At the r²SCAN+rVV10 level, BiNbTa2 (P4/nmm, no. 129) shows an E_form of -0.02 eV atom⁻¹. At the r²SCAN+rVV10 level, the (001) ZrYSb surface (I4/mmm, no. 139) shows a work function Φ of 2.52 eV. At the r²SCAN+rVV10 level, chalcopyrite GaCuTe2 (I-42d, no. 122) shows a magnetic moment of 0.00 Bohr magnetons per atom. At the HSE06+D3 level, AgTl2SeBr (Pnma, no. 62) shows a calculated minimum direct energy gap of 1.76 eV, a theoretical density of 7.83 g/cm³ and a ΔE vs. competing phases of 97 meV per atom. According to HSE06 defect energies in mass-action equilibrium, sodium-doped Cu2O with a dopant concentration of 10^18 cm⁻³, annealed at 600 °C after growth at 910 °C, an anion share of 1 and a hydrogen partial pressure of 10^0 bar (remark: hydrogen from H2 or its compound with the anion, whichever gives it the lower chemical potential) has a log10 of the compensating charge concentration in cm⁻³ of 14.33. According to r²SCAN+rVV10, ZnTlCl3 (Pnma, no. 62) has an E_form of -1.34 eV atom⁻¹. According to r²SCAN, the (111) CsCl-type GaNi surface (spin-paired calculation) has a work function Φ of 4.64 eV. At the VASP (mBJ) level, 1 µm of AlGa3As2P2, doped to 1e15 cm⁻³ (remark: an upper limit) shows a log10(J_tunnel) at V_BR of -20 A/cm². According to BEEF-vdW, SrPrAl4 (F-43m) has an E_form of -0.36 eV atom⁻¹. At the HSE06 level, ordered Ba1.5Sr0.5MgTeO6 (R3m, no. 160) shows a magnetic moment of 0.00 Bohr magnetons per atom. According to the study of a defect (r²SCAN, against HSE06's band edges), a Tl-site vacancy (V_Tl) in Re3Tl2Se6 (C2/c, no. 15) has an E_form (mid-gap Fermi level, growth conditions favoring the defect) of -0.39 eV. According to r²SCAN, Fe2TaSi (Fm-3m) has a theoretical density of 10.73 g/cm³, a cohesive energy of the solid of 5.78 eV atom⁻¹ and an electronic DOS g(E_F) of 0.26 per eV per atom. At the DFT code (PBE) level, the Ti/3-layer ZnS/Si(110) heterostructure shows an electron injection barrier of 0.880 eV, a work of separation W_sep of 0.807 J/m2 and a Fermi-level pinning factor S of 0.18. According to r²SCAN, Re2MgSr4O12 (R-3, no. 148) has a magnetic moment of 0.00 Bohr magnetons per atom. According to PBE, Sr3Cu2Au2 (Immm) has a theoretical density of 6.87 g/cm³, a ΔE vs. competing phases of 16 meV per atom, a cohesive energy of the solid of 3.05 eV atom⁻¹ and an electronic DOS g(E_F) of 0.51 per eV per atom. According to r²SCAN, Si: the Si(001) surface with 1 P and 2 H added, and 2 Si removed, structure 76574b has a ΔE vs. initial structure of -0.27 eV. According to r²SCAN, ScMg2Al20 (Amm2) has a theoretical density of 2.69 g/cm³, a ΔE vs. competing phases of 57 meV per atom, a cohesive energy of the solid of 3.48 eV atom⁻¹ and an electronic DOS g(E_F) of 0.33 per eV per atom. According to HSE06, TlAsS3 (Immm, no. 71) has a calculated energy gap of 1.96 eV. At the r²SCAN+rVV10 level, AgNdBaS3 (Cmcm, no. 63) shows an E_form of -1.91 eV atom⁻¹. According to r²SCAN+rVV10, the (001) PbPd2Cs surface (P4/nmm, no. 129) has a work function Φ of 2.26 eV. According to VASP (PBEsol), CuGaS2, doped with 10^20 cm⁻³ Zn, grown at 900 °C with anion share 1 and copper share 1 has an acceptor binding energy of 0.0851 eV and a dopant supersaturation of -0.318 eV. When Cs3Cu2I5 (Pnma) is measured, the optical gap is 4.1 eV (300 K, lowest peak of the photoluminescence excitation spectrum). At the HSE06 level, Cs3Cu2I5 (Pnma) shows a calculated energy gap of 3.85 eV. At the r²SCAN level, He in an interstitial position (He_i) in Nb2Zr3Si3 (P63/mcm, no. 193) shows a binding energy E_b of one inserted He atom of -2.24 eV, an effective volume of one added helium atom of 4.5 Å³ and a change in the cell's net magnetic moment due to a single helium interstitial of 0.00 μ_B. According to r²SCAN, Al8Cr4Er (I4/mmm, no. 139) (remark: 4f moments left out) has a maximum magnetic moment on an individual atom of 2.86 μ_B, a μ_0M_s of 0.00 T, a magnitude of the spin polarisation of the Fermi-level density of states of 0.0 % and an energy advantage of parallel spin alignment over the best alternative arrangement of -405 meV per magnetic atom.